tetragonal In5N2Sb3 [I-4m2] was studied in optB88-vdW, where its density of states within about 0.2 eV of the Fermi level equals 0.380 states/eV per atom.
TiMn2 [P63/mmc] was studied in PBEsol, where its formation energy equals -0.33 eV per atom. In the lab, it shows a formation enthalpy of -86.75 kJ/mol (298 K, drop calorimetry).
Within PBE, YSc2InN4 [R3m] (+1.5% biaxial strain in the (0001) plane, other dimensions held) is found to have an energy relative to the unstrained cell of 7.698 meV/atom and a mean in-plane stress, positive in tension of 6.349 GPa.
L12 Zn3Nb was studied in SevenNet-0 (machine-learned potential), where its bulk modulus equals 133 GPa.
orthorhombic Pb4C3Ge [Amm2] was studied in PET-MAD-S 1.6 (machine-learned potential), where its volume equals 22.1 Å³ per atom.
Within r²SCAN, tetragonal SnCdAu2O4 [P4mm] is found to have a calculated band gap of 0.00 eV.
Within PET-OMAD-S (machine-learned potential), monoclinic ordered GaP0.75As0.25 [Cm] (under uniaxial strain of +1.5% in the [010] direction) is found to have a volume of 20.9 Å³ per atom.
orthorhombic MoWTaP3 [Amm2] (under uniaxial strain of +2.4% in the [100] direction) was studied in WC, where its calculated band gap equals 0.00 eV.
cubic VO2 [Fm-3m] was studied in PBE (remark: doubtful), where its lowest optical phonon at the zone centre (negative if imaginary) equals -69.21 cm⁻¹.
Within PBEsol, tetragonal ZrO2 (-2.4% biaxial strain in (001), no Poisson relaxation) is found to have a mean distance to the nearest neighbour of 2.058 Å, a shortest distance from O to its first shell of neighbours of 2.058 Å and a longest distance from O to its first shell of neighbours of 2.058 Å.
Fe2CoPd [Pmmm] was studied in RPBE, where its density of states within about 0.2 eV of the Fermi level equals 0.977 states/eV per atom, its mean Fermi velocity equals 3.042 10⁵ m/s, its spin polarisation near the Fermi level equals -71.28 % and its largest spin moment on one atom equals 2.802 μB.
trigonal CdGePCl [P3m1] was studied in optB88-vdW, where its density of states within about 0.2 eV of the Fermi level equals 0.242 states/eV per atom.
tetragonal MgKP [P4/nmm] (-3% (110) biaxial strain) was studied in PBEsol, where its volume equals 23.4 Å³ per atom.
Within BLYP, monoclinic CSi3 [C2/m] is found to have a density of states within about 0.2 eV of the Fermi level of 0.072 states/eV per atom.
Within PET-OMat-S (machine-learned potential), tetragonal ordered Al0.75In0.25 [I4/mmm] is found to have a volume of 19.3 Å³ per atom.
Within r2SCANh, cubic PtScSb [F-43m] (keeping the ScNiSb lattice) is found to have a calculated band gap of 1.33 eV.
Within PBEsol, tetragonal In4NPAs2 [P-42m] is found to have a volume of 23.8 Å³ per atom.
Within PBEsol, In2Sb2PAs3 [Pmm2] (remark: doubtful) is found to have a density of states within about 0.2 eV of the Fermi level of 0.323 states/eV per atom.
Within SevenNet-0 (machine-learned potential), trigonal Al2Ti4CN [P-3m1] is found to have a volume of 13.6 Å³ per atom.
trigonal Al3P2As [P3m1] (+2.25% (10-10) biaxial strain) was studied in PBEsol (remark: without LO-TO splitting), where its highest zone-center phonon frequency equals 415 cm⁻¹.
trigonal BaSb2O6 [P-31m] (-1.2% (0001) biaxial strain) was studied in PBE, where its lowest optical phonon at the zone centre (negative if imaginary) equals 86.42 cm⁻¹.
Within PET-OMat-S (machine-learned potential), monoclinic ordered Sc0.375In0.25Al0.375N [Cm] (+2.25% (010) biaxial strain) is found to have an energy relative to the unstrained cell of 9.200 meV/atom and a mean in-plane stress, positive in tension of 5.533 GPa.
Within HSE06@PBE, Ge3Si3N8 [R3] (-1.2% biaxial strain in the (0001) plane) is found to have a calculated smallest direct gap of 4.629 eV.
tetragonal Hg2BaP2 [I4/mmm] was studied in PET-MAD-S 1.6 (machine-learned potential), where its elastic constant C11 equals 45.60 GPa, its elastic constant C12 equals 36.67 GPa, its elastic constant C13 equals 22.84 GPa, its elastic constant C33 equals 42.28 GPa and its elastic constant C44 equals -4.20 GPa.